Crystal & Symmetry & Case & Theory & Remark & Result & experiment \\
\hline
C$_{5}$H$_{13}$Cl$_{3}$N$_{2}$Cd & P2$_{1}$, monoclinic & on the lattice of C5H13Cl3N2Zn & rVV10 & - & mean electron effective mass 1.35 electron masses & - \\
ScTaNb & P3m1, trigonal & - & HSE & - & density of states within about 0.2 eV of the Fermi level 0.897 states/eV per atom; mean Fermi velocity 3.764 10⁵ m/s & - \\
Hg$_{2}$PoTe & P4/mmm, tetragonal & +3% uniaxial strain along [110] & GGA-PBEsol & without LO-TO splitting & highest zone-center phonon frequency 116 cm⁻¹ & - \\
Sc$_{2}$CoGaGe & C2/m, monoclinic & - & r²SCAN & - & shortest distance from Co to its first shell of neighbours 2.341 Å; longest distance from Co to its first shell of neighbours 2.522 Å & - \\
Li$_{2}$FeO$_{4}$ & Cmcm, orthorhombic & - & mBJ & not the ground state & hole mass (harmonic mean over directions) 1.899 m_e; largest spin moment on one atom 0.893 μB & - \\
HfTiCSi & R3m & - & r²SCAN & - & lattice constant a 3.183 Å; lattice constant c 19.57 Å; density 7.729 g/cm³; mean distance to the nearest neighbour 2.316 Å & - \\
Sc$_{5}$BiSe$_{4}$ & Immm, orthorhombic & +1% biaxial strain in the (001) plane & HSE & - & density of states within about 0.2 eV of the Fermi level 0.463 states/eV per atom & - \\
H$_{6}$InGaN$_{2}$F$_{6}$ & Cm, monoclinic & +1% biaxial strain in the (001) plane & GGA-PBEsol & - & volume 10.0 Å³ per atom & - \\
MnFe2Si & P4/mmm & - & r²SCAN & - & volume 11.8 Å³ per atom & MnFe2Si (Fm-3m): volume 10.92 Å³/atom (diffraction) \\
stannite Cu$_{2}$ZnSnS$_{4}$ & - & +2.25% uniaxial strain along [110], other dimensions held & HSE03 & - & calculated smallest direct gap 0.998 eV & - \\
AgCuCoSn & Pmmm & +3% shear strain between [010] and [100] & PET-OMAD-S (machine-learned potential) & - & energy relative to the unstrained cell 3.403 meV/atom; shear stress 2.531 GPa & - \\
Sr$_{3}$Ca$_{3}$HfO$_{8}$ & C2/m, monoclinic & +2% uniaxial strain along [001], other dimensions held & GGA-PBEsol & doubtful & hole mass (harmonic mean over directions) 1.162 m_e & - \\
Ba$_{2}$TiOS$_{3}$ & Immm, orthorhombic & - & GGA-PBEsol & - & hole mass (harmonic mean over directions) 0.583 m_e; shear modulus (Hill average) 36.01 GPa; Young's modulus (Hill average) 93.08 GPa; Poisson's ratio (Hill average) 0.292; longitudinal speed of sound in a polycrystal 5.093 km/s & - \\
In$_{2}$Al$_{4}$N$_{3}$P$_{3}$ & Cm, monoclinic & - & r²SCAN & - & density 3.970 g/cm³; mean distance to the nearest neighbour 2.087 Å; lattice constant a 13.42 Å; lattice constant b 3.574 Å; lattice constant c 8.560 Å; β of the conventional cell 105.7 ° & - \\
K2AgCuTe2 & P-6m2 & - & r²SCAN & - & mean electron effective mass 0.12 electron masses & - \\
LiNbIrAl & F-43m, cubic & - & HISS & - & calculated band gap 0.93 eV & - \\
PbSi$_{8}$C & R3m, rhombohedral & - & GGA-PBEsol & - & bulk modulus 84 GPa & - \\
Pt$_{3}$Sn & Pmmn, orthorhombic & - & r²SCAN & - & density 17.77 g/cm³; mean distance to the nearest neighbour 2.803 Å; lattice constant a 4.673 Å; lattice constant b 5.743 Å; lattice constant c 4.901 Å; mean distance from the Pt site to its 12 nearest neighbours 2.857 Å & - \\
wurtz-stannite Cu$_{2}$CdSiS$_{4}$ & - & at 2.5 GPa & HSE & - & lattice constant a 7.571 Å; lattice constant b 6.416 Å; lattice constant c 6.209 Å; density 4.358 g/cm³; mean distance to the nearest neighbour 2.215 Å; shortest distance from Cd to its first shell of neighbours 2.517 Å & Cu2CdSiS4 (Pmn21): a = 7.609, b = 6.481, c = 6.249 Å (single crystal, 296 K, single-crystal XRD, on the paper's own axes); Cu2CdSiS4 (orthorhombic, Pmn21) at ambient pressure: density 4.27 g/cm³ (X-ray density) \\
Li3N & P6/mmm & +2% biaxial strain in the (0001) plane & r²SCAN & - & mean electronic relative permittivity 5.127; long-wavelength refractive index (mean over directions) 2.264 & unstrained Li3N (P6/mmm): refractive index 2.12 (at 589 nm) \\
YGaSn & P6/mmm, hexagonal & - & SevenNet-0 (machine-learned potential) & doubtful: it relaxed to a cell whose proportions differ from the given one's by over 8% & volume 23.6 Å³ per atom & - \\
Ti$_{3}$Ta$_{2}$AlC$_{2}$ & P3m1, trigonal & on the lattice of Zr3Ta2AlC2 & DFT-LDA & - & density of states within about 0.2 eV of the Fermi level 0.900 states/eV per atom; largest spin moment on one atom 0.000 μB & - \\
Nb3TeS5 & P31m & - & GFN1-xTB (tight binding) & doubtful: it relaxed to a cell whose proportions differ from the given one's by over 8% & density of states within about 0.2 eV of the Fermi level 0.845 states/eV per atom & - \\
VSnPtSe$_{6}$ & Cm, monoclinic & spins ferromagnetic & rVV10 & - & net magnetic moment 0.15 μB per atom & - \\
Ga$_{2}$GeTe$_{4}$ & I-4m2, tetragonal & - & rSCAN & - & calculated band gap 0.00 eV & - \\
C$_{3}$H$_{3}$BrO$_{2}$ & Cmc2$_{1}$, orthorhombic & at 2 GPa & DD-r2SCANH & - & calculated smallest direct gap 5.447 eV; median energy of the optical transitions 12.05 eV & - \\
Hf$_{3}$S$_{5}$Se & Cm, monoclinic & +0.75% shear strain between [010] and [100] & HLE17 & - & hole mass (harmonic mean over directions) 0.409 m_e & - \\
Sc$_{2}$AsSb & Fd-3m, cubic & - & GGA-PBEsol & - & calculated band gap 0.00 eV & - \\
HfMo$_{2}$Se$_{2}$Te$_{4}$ & P3m1, trigonal & - & rVV10 & - & volume 26.9 Å³ per atom & - \\
MgSnSi$_{2}$O$_{7}$ & C2, monoclinic & on the lattice of MgTiSi2O7 & r²SCAN & - & mean distance to the nearest neighbour 1.682 Å; mean distance from the Sn site to its 6 nearest neighbours 2.040 Å & - \\
SbN$_{9}$ & R-3, rhombohedral & at 2 GPa & evGW0@r2SCAN & - & onset of strong absorption (10 per μm) 5.544 eV; reflectance at 589 nm 12.62 %; refractive index at 589 nm 2.102; extinction coefficient at 589 nm 0.000; refractive index at 193 nm 3.495; extinction coefficient at 193 nm 1.621 & - \\
ordered Cu2PbSe0.5S0.5Te2 & Cm & - & r²SCAN & - & volume 27.4 Å³ per atom & - \\